Simulation summary

Crystal	Symmetry	Case	Functional	Remark	Result	observed
Ti<sub>2</sub>TaMoC<sub>3</sub> (titanium tantalum molybdenum carbide)	P-1	-1% (010) biaxial strain	PBEsol	-	density of states within about 0.4 eV of the Fermi level 0.422 states/eV per atom; energy relative to the unstrained cell 3.334 meV/atom; mean in-plane stress, positive in tension -4.741 GPa	-
La<sub>2</sub>NiTiO<sub>6</sub> (lanthanum nickel titanium oxide)	R-3	-	HSEsol	not the ground state	largest spin moment on one atom 1.725 μB	La2NiTiO6 (P21/c): ordered moment = 2.05 μB (for Ni, 1.5 K, neutron powder diffraction)